DFT results

| Compound | Symmetry | System | Method | Remark | Result | experimental value |
|---|---|---|---|---|---|---|
| RbIBr2 | R-3m | - | SCAN | - | volume per atom 37.6 Å^3/atom | - |
| NiSi2 | Fm-3m | - | GAM | - | calculated bandgap 0.00 eV | - |
| AgCuCdSiS4 | I-4 | - | r²SCAN | - | cell length a 5.554 Å; lattice constant c 10.66 Å; mass density 4.444 g/cc; average nearest-neighbor distance 2.265 Å | - |
| SnGeSi | P3m1 | -2% biaxial strain in the (0001) plane | revTPSS | - | mean density of states in a window of roughly ±0.2 eV centred on EF 0.064 states/eV per atom | - |
| MgAl2S4 | R-3m | - | PBEsol+D3(BJ) | - | E_form -1.27 eV/atom | - |
| LaCuZnGa2 | I-4m2 | - | r²SCAN | - | electrical resistivity at 300 K 16.1 uOhm cm | - |
| cubic SrRuO3 | Pm-3m | - | r²SCAN | - | cell length a 3.938 Å; mass density 6.434 g/cc; average nearest-neighbor distance 2.132 Å; average distance from Ru to its 6 nearest neighbors 1.969 Å | SrRuO3 (orthorhombic perovskite, Pnma): density = 6518 kg/m³ |
| RbNaZnS2 | C2/c | on the lattice of CsNaZnS2 | r²SCAN | - | average nearest-neighbor distance 2.643 Å; mean distance d_avg of the 6 nearest atoms from the Rb site 3.532 Å | - |
| BeCu2Br4 | I-42m | - | GGA-PBEsol | without LO-TO splitting | highest phonon wavenumber at q = 0 (without LO–TO splitting) 478 cm^-1 | - |
| FeRuB2 | Imm2 | - | HISS | doubtful | calculated bandgap 0.52 eV | - |
| CaZrBi2 | R-3m | - | GGA-PBEsol | - | lowest zone-center optical phonon frequency (negative if imaginary) 86.60 cm^-1 | - |
| ordered Si0.5Sn0.5 | P-6m2 | - | r²SCAN | - | volume per atom 27.1 Å^3/atom | - |
| BeHg4S5 | I-4 | - | r2SCANh | - | volume per atom 22.9 Å^3/atom | - |
| Ga4P3Sb | I-42m | - | N12 | - | calculated bandgap 1.13 eV | - |
| La3LuO6 | P3m1 | - | HSE | - | calculated bandgap 5.42 eV | - |
| Ga2Al2PSb3 | Fmm2 | - | GGA-PBEsol | doubtful | mean clamped-ion dielectric constant 13.77; long-wavelength refractive index n∞ averaged over polarisation directions 3.711 | - |
| ordered HfSnTe2.5S1.5 | P1 | - | r²SCAN | doubtful: it includes the strain energy of another functional's geometry | mixing energy relative to HfSnS4 and HfSnTe4 in the C2/m structure 8.699 meV atom⁻¹ | - |
| chalcostibite CuSbS2 | Pnma | -1% biaxial strain in the (001) plane | r²SCAN | - | cell length a 6.022 Å; b-axis lattice constant 3.754 Å; lattice constant c 14.69 Å; mass density 4.990 g/cc; average nearest-neighbor distance 2.320 Å; minimum distance from Cu to its nearest neighbors 2.274 Å | CuSbS2 (Pnma): a = 6.016, b = 3.797, c = 14.499 Å (diffraction, on the paper's own axes); unstrained CuSbS2 (chalcostibite, Pnma): density = 4.95 g/cm³ |
| Cs2AgAs | Cmcm | +3% biaxial strain in the (001) plane | GGA-PBEsol | - | lowest zone-center optical phonon frequency (negative if imaginary) 35.45 cm^-1 | - |
| ordered In0.5Ga0.25Al0.25Sb | Cm | - | GGA-PBEsol | - | E_form -0.08 eV/atom | - |
| half-Heusler YPdSb | - | - | PET-MAD-S 1.6+D3(BJ) (machine-learned potential) | without LO-TO splitting | highest phonon wavenumber at q = 0 (without LO–TO splitting) 176 cm^-1 | - |
| Ta2Si | P-3m1 | -3% biaxial strain in the (10-10) plane | r2SCAN+rVV10 | - | calculated bandgap 0.00 eV | unstrained Ta2Si (I4/mcm): band gap = 0 eV (metallic, no gap) |
| ordered In0.8Al0.2As0.4Sb0.6 | Cm | - | GGA-PBEsol | - | compression modulus 49 GPa | - |
| HfAl2Si | I-4m2 | - | r²SCAN | - | mean density of states in a window of roughly ±0.2 eV centred on EF 0.229 states/eV per atom; ⟨vF⟩ 5.281 10⁵ m/s; direction-averaged Drude plasma frequency 3.475 eV; intraband plasma energy for polarisation parallel to the basal plane 3.714 eV; product of resistivity and electron mean free path, averaged over directions 25.76 10⁻¹⁶ Ω m²; ρ0λ within the basal plane 23.23 10⁻¹⁶ Ω m² | - |
| rock salt SnTe | Fm-3m | -2.25% uniaxial strain along [001] | AM05 | - | lowest zone-center optical phonon frequency (negative if imaginary) 23.05 cm^-1 | - |
| In5GaSb6 | C222 | - | HSE | - | calculated Eg (direct) 0.310 eV | - |
| ordered Hf0.5Zr0.5N | Pmma | - | GGA-PBEsol | without LO-TO splitting | highest phonon wavenumber at q = 0 (without LO–TO splitting) 653 cm^-1 | - |
| HfV3S3Se5 | P3m1 | on the lattice of HfSn3S3Se5 | PBEsol+DMFT | - | largest paramagnetic-state d-shell local moment at long times 1.371 μ_B; max. instantaneous d moment 2.107 μ_B; m*/m_band 2.428 | - |
| beta-MoB | Cmcm | +0.8% biaxial strain in the (001) plane | HSE | - | volume per atom 10.3 Å^3/atom | unstrained MoB (I41/amd): volume = 10.23 Å³/atom (diffraction) |
| NaLi2MoF6 | R-3 | -1.5% uniaxial strain along [0001] | mBJ | - | highest spin magnetic moment among all atomic sites 2.738 μ_B | - |
| RbCoF6 | R-3m | - | HSE | - | E_form -1.85 eV/atom | - |
| MgSi2 | R-3m | - | HSE | - | E_form 0.04 eV/atom | - |